Within DFT (r2SCAN), η-AuSn4 (Ccce, No. 68) is found to have a volume of 25.5 Å³ per atom. In experiments on AuSn4 (Aea2), the volume is 24.84 Å³/atom (diffraction).